[PBEsol] Ta3Pt (space group Pm-3n) (remark: without LO-TO splitting): highest phonon wavenumber at q = 0 (without LO–TO splitting) = 233 cm^-1
[LDA] Ca2 Mg1 O3 (space group P-3m1) (remark: without LO-TO splitting): highest phonon wavenumber at q = 0 (without LO–TO splitting) = 574 cm^-1
[PBEsol] ordered Cs0.5Rb0.5LiHgSe2 (space group Cmm2), on the lattice of CsRbLi2Hg2Te4 (remark: without LO-TO splitting): highest phonon wavenumber at q = 0 (without LO–TO splitting) = 311 cm^-1
[PBEsol] Ag2 Cl3 Na1 (space group Immm) (remark: without LO-TO splitting): highest phonon wavenumber at q = 0 (without LO–TO splitting) = 256 cm^-1
[r²SCAN+rVV10] C2 Ge1 N2 S2 (space group P-1), on the lattice of SnC2N2S2 (remark: without LO-TO splitting): highest phonon wavenumber at q = 0 (without LO–TO splitting) = 2139 cm^-1
[HSE06] ordered MgS0.5Te0.5 (space group P3m1), -2% uniaxial strain along [0001] (remark: without LO-TO splitting): highest phonon wavenumber at q = 0 (without LO–TO splitting) = 374 cm^-1
[PBEsol] Hg1 Pb5 Se3 Te3 (space group P3m1) (remark: without LO-TO splitting): highest phonon wavenumber at q = 0 (without LO–TO splitting) = 136 cm^-1
[PBEsol] Na2InBiI6 (space group R3) (remark: without LO-TO splitting): highest phonon wavenumber at q = 0 (without LO–TO splitting) = 137 cm^-1
[PBEsol] chalcopyrite silver indium disulfide (space group I-42d) (remark: without LO-TO splitting): highest phonon wavenumber at q = 0 (without LO–TO splitting) = 312 cm^-1
[r2SCAN] K1 La1 Te2 (space group R-3m) (remark: without LO-TO splitting): highest phonon wavenumber at q = 0 (without LO–TO splitting) = 147 cm^-1
[r²SCAN+D3(BJ)-ATM] Cl6 Hf1 Hg1 (space group R-3) (remark: without LO-TO splitting): highest phonon wavenumber at q = 0 (without LO–TO splitting) = 343 cm^-1
[r²SCAN+D3(BJ)] CdPSe3 (space group R-3) (remark: without LO-TO splitting): highest phonon wavenumber at q = 0 (without LO–TO splitting) = 463 cm^-1
[PBEsol] La1 Pt2 Y1 (space group Amm2) (remark: without LO-TO splitting): highest phonon wavenumber at q = 0 (without LO–TO splitting) = 154 cm^-1
[r2SCAN] lutetium orthoaluminate (LuAlO3) (space group R-3c), on the lattice of LaAlO3 (remark: without LO-TO splitting): highest phonon wavenumber at q = 0 (without LO–TO splitting) = 670 cm^-1
[PET-MAD-S 1.6 (machine-learned potential)] PtPd2Cd (space group P4/mmm) (remark: without LO-TO splitting): highest phonon wavenumber at q = 0 (without LO–TO splitting) = 199 cm^-1
[PBEsol] Ag1 In1 Mg2 O4 (space group I-42m) (remark: without LO-TO splitting): highest phonon wavenumber at q = 0 (without LO–TO splitting) = 564 cm^-1
[r2SCAN] NaCl-type indium monophosphide (remark: without LO-TO splitting): highest phonon wavenumber at q = 0 (without LO–TO splitting) = 159 cm^-1; vs expt.: InP (zinc blende (B3), F-43m): highest zone-centre phonon = 306.9 cm⁻¹ (confocal micro-Raman)
[PET-OMat-S (machine-learned potential)] zinc pyroarsenate (Zn2As2O7) (space group C2/m), on the lattice of Mn2As2O7 (remark: without LO-TO splitting): highest phonon wavenumber at q = 0 (without LO–TO splitting) = 887 cm^-1
[r2SCAN] Li1 Nb1 S3 (space group R3c) (remark: without LO-TO splitting): highest phonon wavenumber at q = 0 (without LO–TO splitting) = 453 cm^-1
[HSE06] Cd6SeS3Te2 (space group C2), +3.6% shear strain between [100] and [010] (remark: without LO-TO splitting): highest phonon wavenumber at q = 0 (without LO–TO splitting) = 266 cm^-1
[HSE06] Si1 Ti1 Zr1 (space group I4/mmm), +2.4% biaxial strain in the (001) plane, other dimensions held (remark: without LO-TO splitting): highest phonon wavenumber at q = 0 (without LO–TO splitting) = 325 cm^-1
[HSE06] C1 Ge3 Sn2 (space group P3m1) (remark: without LO-TO splitting): highest phonon wavenumber at q = 0 (without LO–TO splitting) = 609 cm^-1
[PBE0] Cr1 F6 Y1 (space group R-3), -4.5% biaxial strain in the (0001) plane (remark: without LO-TO splitting): highest phonon wavenumber at q = 0 (without LO–TO splitting) = 636 cm^-1
[GFN1-xTB (tight binding)] Al3 Ga2 In1 P6 (space group P3m1) (remark: without LO-TO splitting): highest phonon wavenumber at q = 0 (without LO–TO splitting) = 399 cm^-1
[PET-OMAD-S (machine-learned potential)] As1 I1 Pb2 (space group R-3m) (remark: without LO-TO splitting): highest phonon wavenumber at q = 0 (without LO–TO splitting) = 123 cm^-1
[PBEsol] Ca3 Ga1 Zn2 (space group P4/mmm), -1% biaxial strain in the (100) plane (remark: without LO-TO splitting): highest phonon wavenumber at q = 0 (without LO–TO splitting) = 182 cm^-1
[PBEsol] NiSi (space group Pmmn), +3.38% shear strain between [001] and [010] (remark: without LO-TO splitting): highest phonon wavenumber at q = 0 (without LO–TO splitting) = 418 cm^-1; vs expt.: NiSi (Pnma): highest zone-centre phonon = 398 cm⁻¹ (film, Raman scattering at room temperature)
[GFN1-xTB (tight binding)] cobalt monosilicide (CoSi) (space group Immm), +2.25% shear strain between [010] and [001] (remark: without LO-TO splitting): highest phonon wavenumber at q = 0 (without LO–TO splitting) = 483 cm^-1; vs expt.: unstrained CoSi (P213): highest zone-centre phonon = 420 cm⁻¹ (single crystal, infrared reflectivity)
[PBEsol] ordered In0.5Ga0.25Al0.25Te (space group C2) (remark: without LO-TO splitting): highest phonon wavenumber at q = 0 (without LO–TO splitting) = 312 cm^-1
[PBEsol] KInSi (space group P-6m2) (remark: without LO-TO splitting): highest phonon wavenumber at q = 0 (without LO–TO splitting) = 321 cm^-1
[r2SCAN] gallium sesquioxide (Ga2O3) (space group C2/m) (remark: without LO-TO splitting): highest phonon wavenumber at q = 0 (without LO–TO splitting) = 742 cm^-1; vs expt.: Ga2O3 (beta, monoclinic, C2/m): highest zone-centre phonon = 767.3 cm⁻¹ (293 K, polarized micro-Raman)
[PET-OMAD-S (machine-learned potential)] O3-NaScO2 (remark: without LO-TO splitting): highest phonon wavenumber at q = 0 (without LO–TO splitting) = 520 cm^-1